NbRuIrCu in Pmmm, +2.4% biaxial strain in the (001) plane by rMGGAC → calculated band gap 0.00 eV
MoP2 in C2/m, +2.4% uniaxial strain along [001], other dimensions held by HSE → calculated band gap 0.00 eV [experiment: unstrained MoP2 (orthorhombic Cmc21): band gap = 0 eV (metallic, no gap)]
KNCO in R3m by OFR2 → calculated band gap 4.32 eV
Ti4IrNi3 in R-3m by optB88-vdW → calculated band gap 0.00 eV
Mn2CoSn in F-43m, at 20 GPa by GW (G₀W₀@PBEsol) (remark: doubtful) → calculated band gap 0.00 eV
CrIrTe in Cmcm, at 6 GPa by HSE06+D3(BJ) → calculated band gap 0.00 eV
MoP in P-6m2, +2.4% shear strain between [11-20] and [0001] by HSE → calculated band gap 0.00 eV [experiment: unstrained MoP (P-6m2): band gap = 0 eV (a metal, no gap)]
Hf4AlC2As in P-6m2, on the lattice of Hf4InC2As by r²SCAN → calculated band gap 0.00 eV
C28H16S2 in P21/c, at 4.5 GPa by HSE06+D3(BJ) → calculated band gap 2.10 eV
RuO4 in C2/c, +2% biaxial strain in the (001) plane, other dimensions held by BEEF-vdW → calculated band gap 2.54 eV
SrCuInS3 in Cmcm, -1.5% uniaxial strain along [001] by AK13 → calculated band gap 1.12 eV
Fe2CoGe in P4/mmm by HSE → calculated band gap 0.00 eV
SrAg2AuGa4 in I4/mmm, +3.6% uniaxial strain along [001], other dimensions held by GGA-PBEsol → calculated band gap 0.00 eV
C6H6S6 in P21/c by HISS → calculated band gap 4.00 eV
Ti4C3O in Cmmm by HSE12s → calculated band gap 0.00 eV
orthorhombic BaSi2 in Pnma, at 6 GPa by HSE → calculated band gap 1.08 eV [experiment: BaSi2 (orthorhombic BaSi2 type, Pnma) at ambient pressure: band gap = 1.3 eV (300 K, indirect)]
CsPH in C2/m by SCAN → calculated band gap 0.94 eV
Heusler Co2MnGa in Fm-3m, +1.2% biaxial strain in the (001) plane by r²SCAN → calculated band gap 0.00 eV [experiment: unstrained Co2MnGa (Fm-3m): band gap = 0 eV (a metal, no gap)]
Ti6Y2N in P-3m1, at 3 GPa by HSE → calculated band gap 0.00 eV
Cs6OSe2 in P-3m1, at 0.5 GPa by mBEEF → calculated band gap 2.45 eV
WFeIr6 in P4/mmm by HISS → calculated band gap 0.00 eV
CoCuO3 in C2/m by HSE → calculated band gap 0.00 eV
MnFeIn in Pnma by HSE (remark: doubtful: it relaxed to a cell whose proportions differ from the given one's by over 8%) → calculated band gap 0.00 eV
CoNi in Pmma, at 10 GPa by HSE12 → calculated band gap 0.00 eV